{"formula": "Ga₈Se₅S₃", "sg": "P3m1, trigonal", "xc": "PBE+D3(BJ)", "calculated lowest direct bandgap [eV]": 1.016}
{"formula": "BiNaGe₂P₄", "sg": "I4̄, tetragonal", "xc": "HSE06@PBE", "calculated lowest direct bandgap [eV]": 0.895}
{"formula": "HfSSe", "sg": "P3m1, trigonal", "case": "-1.5% uniaxial strain along [0001]", "xc": "r2SCAN meta-GGA", "calculated lowest direct bandgap [eV]": 1.861}
{"formula": "HfSiGe₂", "sg": "P3m1, trigonal", "xc": "GGA-PBE", "remark": "doubtful: the gap is so narrow that the bands may be crossed or inverted", "calculated lowest direct bandgap [eV]": 0.137}
{"formula": "palmierite-type Nb₂Ba₃O₈", "case": "+4.5% uniaxial strain along [1-100], other dimensions held", "xc": "GGA-PBE", "calculated lowest direct bandgap [eV]": 4.501}
{"formula": "rock-salt NaCl", "sg": "Fm-3m", "xc": "HSE06 hybrid DFT", "calculated lowest direct bandgap [eV]": 6.566, "expt.": "band gap 8.5 eV (NaCl type)"}
{"formula": "Al₂SeS", "sg": "P6̄m2, hexagonal", "case": "on the lattice of Ga2SeS", "xc": "HSE06@PBE", "calculated lowest direct bandgap [eV]": 2.926}
{"formula": "wurtzite magnesium telluride", "case": "at 4 GPa", "xc": "GW (G₀W₀@PBE)", "calculated lowest direct bandgap [eV]": 4.187, "expt.": "MgTe (β, wurtzite, P63mc) at ambient pressure: band gap 3.49 eV (direct)"}
{"formula": "Hf₂CaO₅", "sg": "Cmcm, orthorhombic", "xc": "HSE06 hybrid DFT", "calculated lowest direct bandgap [eV]": 6.461}
{"formula": "Pb₄SSe₂Te", "sg": "C2/m, monoclinic", "case": "-1% uniaxial strain along [010]", "xc": "GGA-PBEsol", "calculated lowest direct bandgap [eV]": 0.311}
{"formula": "chalcopyrite copper indium diselenide", "sg": "I4̄2d, tetragonal", "xc": "HSEsol", "calculated lowest direct bandgap [eV]": 0.666, "expt.": "band gap 1.01 eV (tetragonal, direct)"}
{"formula": "3C-silicon carbide", "case": "at 10 GPa", "xc": "GGA-PBEsol", "calculated lowest direct bandgap [eV]": 4.485, "expt.": "SiC (cubic, F-43m) at ambient pressure: smallest direct gap 6.0 eV (300 K)"}
{"formula": "Bi₂S₃ (bismuth sulfide)", "sg": "R3̄m, rhombohedral", "case": "on the lattice of Bi2Se3", "xc": "PBEsol+D3(BJ)", "calculated lowest direct bandgap [eV]": 0.508, "expt.": "Bi2S3 (Pnma): smallest direct gap 1.7 eV (electrodeposited film)"}
{"formula": "Cd2GeSiN4", "sg": "Pc", "xc": "HSE06@PBE", "calculated lowest direct bandgap [eV]": 2.642}
{"formula": "ZnTeO4", "sg": "F-43m", "xc": "GW (G₀W₀@PBE)", "calculated lowest direct bandgap [eV]": 3.903}
{"formula": "Al₄ZnMgO₈", "sg": "F4̄3m, cubic", "xc": "HSEsol", "calculated lowest direct bandgap [eV]": 6.222}
{"formula": "Ga2AlAs2Sb", "sg": "I-4m2", "case": "+1% biaxial strain in the (001) plane, other dimensions held", "xc": "HSE06 hybrid DFT", "calculated lowest direct bandgap [eV]": 0.845}
{"formula": "ScAlO₃ (scandium aluminate)", "sg": "R3c, rhombohedral", "case": "+1.5% biaxial strain in the (0001) plane", "xc": "TASK", "calculated lowest direct bandgap [eV]": 5.883}
{"formula": "Hf2ZrTiS8", "sg": "P-42m", "case": "at 5 GPa", "xc": "HSEsol", "calculated lowest direct bandgap [eV]": 1.374}
{"formula": "SnSSe", "case": "sheet, +1.5% uniaxial strain in its plane, at right angles to a shortest lattice vector", "xc": "HSE06@PBE", "calculated lowest direct bandgap [eV]": 2.088}
{"formula": "GaInO₃", "sg": "R3̄, rhombohedral", "xc": "PBE+D3(BJ)", "calculated lowest direct bandgap [eV]": 1.642, "expt.": "GaInO3 (β-Ga2O3 type, C2/m): band gap 3.3 eV (approximate)"}
{"formula": "anatase hafnium oxide", "sg": "I4₁/amd, tetragonal", "xc": "HSE06 hybrid DFT", "calculated lowest direct bandgap [eV]": 6.391, "expt.": "HfO2 (monoclinic, P21/c): smallest direct gap 5.61 eV (powder, 300 K, diffuse reflectance)"}
{"formula": "α-Si3N4", "sg": "P31c", "case": "+1.5% uniaxial strain along [1-100], other dimensions held", "xc": "GGA-PBEsol", "calculated lowest direct bandgap [eV]": 4.463, "expt.": "unstrained Si3N4 (P31c): optical gap 5.6 eV (powder, diffuse reflectance edge)"}
{"formula": "cubic SrZrO3", "sg": "Pm-3m", "xc": "HSE06 hybrid DFT", "calculated lowest direct bandgap [eV]": 5.249}
{"formula": "Al₂GaN₃", "sg": "P3m1, trigonal", "case": "+2% uniaxial strain along [0001]", "xc": "GGA-PBE", "calculated lowest direct bandgap [eV]": 2.560, "expt.": "Al2GaN3 (alloy, P63mc): band gap 4.87 eV (film, optical transmittance and reflectance)"}
{"formula": "LiI (lithium iodide)", "sg": "P6₃/mmc, hexagonal", "xc": "HSE06@PBE", "calculated lowest direct bandgap [eV]": 5.196, "expt.": "LiI (Fm-3m): band gap 5.9 eV"}
{"formula": "ZnMgO₂", "sg": "P3m1, trigonal", "xc": "GGA-PBE", "calculated lowest direct bandgap [eV]": 1.717, "expt.": "ZnMgO2 (alloy, P63mc): band gap 4.5 eV (film)"}
{"formula": "HfSiO₄ (hafnium silicate)", "sg": "P4̄m2, tetragonal", "case": "at 20 GPa", "xc": "GGA-PBE", "remark": "doubtful", "calculated lowest direct bandgap [eV]": 2.664}
{"formula": "MgCo₂O₄ (magnesium cobaltite)", "sg": "Pmmn, orthorhombic", "xc": "HSE03", "calculated lowest direct bandgap [eV]": 3.436}
{"formula": "Zn₂SSe", "sg": "P4̄m2, tetragonal", "xc": "HSEsol", "calculated lowest direct bandgap [eV]": 2.701}
{"formula": "SrHF (strontium hydride fluoride)", "sg": "F4̄3m, cubic", "case": "on the lattice of BaHF", "xc": "GGA-PBEsol", "calculated lowest direct bandgap [eV]": 4.412}
{"formula": "Cu₂BaSe₂", "sg": "I4/mmm, tetragonal", "xc": "GW (G₀W₀@PBE)", "remark": "doubtful: the step to a band edge, which was taken from another method's bands, may not hold here", "calculated lowest direct bandgap [eV]": 0.717, "expt.": "Cu2BaSe2 (Pnma): band gap 1.8 eV (powder, 295 K, diffuse reflectance)"}